Simulation summary

1. Ca3Ru2Ge7 (space group Cmmm): DFT (r2SCAN) mean atomic volume 20.0 A^3/atom
2. Ag2AsTeS4 (space group P1): r2SCAN+rVV10 mean atomic volume 24.8 A^3/atom
3. CH3CeO7S (space group P41): r2SCAN+U mean atomic volume 11.1 A^3/atom [lab value: volume 11.08 Å³/atom (293 K, diffraction)]
4. La5Se7 (space group C2/m): r2SCAN+rVV10 mean atomic volume 30.0 A^3/atom
5. RaWN3 (space group C2/m): DFT (r2SCAN) mean atomic volume 17.6 A^3/atom
6. Sc3CO2 (space group Immm): DFT (r2SCAN) mean atomic volume 11.6 A^3/atom
7. Ce3ZnAlS7 (space group P63): DFT (r2SCAN) mean atomic volume 22.8 A^3/atom
8. KLiICl (space group P3m1): r2SCAN+rVV10 mean atomic volume 32.7 A^3/atom
9. BaCaPBr (space group R3m): r2SCAN+rVV10 mean atomic volume 31.5 A^3/atom
10. Sr2PtZn4Ge3 (space group P-4m2): DFT (r2SCAN) mean atomic volume 19.9 A^3/atom
11. C8H8N6O12 (space group P-1): r2SCAN+rVV10 mean atomic volume 10.6 A^3/atom
12. K2CaNpF8 (space group I-4m2): r2SCAN+U mean atomic volume 15.6 A^3/atom
13. NdBiO4 (space group P2/c): DFT (r2SCAN) mean atomic volume 14.2 A^3/atom
14. AgHgPuO5 (space group C2/c): DFT (r2SCAN) mean atomic volume 16.7 A^3/atom
15. Y2Co4AlGe3 (space group P-4m2): DFT (r2SCAN) mean atomic volume 15.8 A^3/atom
16. AuZnBi (space group Cmcm): r2SCAN+rVV10 mean atomic volume 22.1 A^3/atom
17. AgHf2S4 (space group Fd-3m): DFT (r2SCAN) mean atomic volume 21.5 A^3/atom
18. EuZrSb2 (space group R-3m): r2SCAN+rVV10 mean atomic volume 28.6 A^3/atom
19. Ba2MnGaTe5 (space group Cmc21): r2SCAN+rVV10 mean atomic volume 34.0 A^3/atom
20. Ta5Mo4 (space group I4/mmm): DFT (r2SCAN) mean atomic volume 16.8 A^3/atom
21. CaCoRuAs2 (space group I-4m2): DFT (r2SCAN) mean atomic volume 17.7 A^3/atom
22. BaAu6Sb2 (space group P4/mmm): DFT (r2SCAN) mean atomic volume 23.4 A^3/atom
23. Pt2NiGa (space group I4/mmm): DFT (r2SCAN) mean atomic volume 13.8 A^3/atom
24. Ca2Ru2As2N (space group C2/m): DFT (r2SCAN) mean atomic volume 18.0 A^3/atom